Computed values

1. Ag2O4Se (space group Fddd): self-consistent phonons (a learned potential corrected by r2SCAN, on DFT's structure as the potential relaxed it when warm) equilibrium volume at 300 K (SCPH, r2SCAN-corrected MLIP) 14.97 Å3/atom, vibrational anharmonicity σ at 300 K calculated by SCPH with an r2SCAN-corrected machine-learning force field 0.28; vs measured: volume 14.60 Å³/atom (diffraction)
2. S3SnZr (space group Pnma): self-consistent phonons (a learned potential corrected by r2SCAN+rVV10, on DFT's structure as the potential relaxed it when warm) equilibrium volume at 300 K (SCPH, r2SCAN-corrected MLIP) 24.25 Å3/atom, anharmonicity score σ^A at 300 K from SCPH using an r2SCAN+rVV10-corrected MLIP 0.24; vs measured: volume 23.63 Å³/atom (295 K, diffraction)
3. F2OPb2 (space group P4_2/nmc): self-consistent phonons (a learned potential corrected by r2SCAN, on DFT's structure as the potential relaxed it when warm) equilibrium volume at 300 K (SCPH, r2SCAN-corrected MLIP) 19.68 Å3/atom, vibrational anharmonicity σ at 300 K calculated by SCPH with an r2SCAN-corrected machine-learning force field 0.34; vs measured: volume 19.02 Å³/atom (diffraction)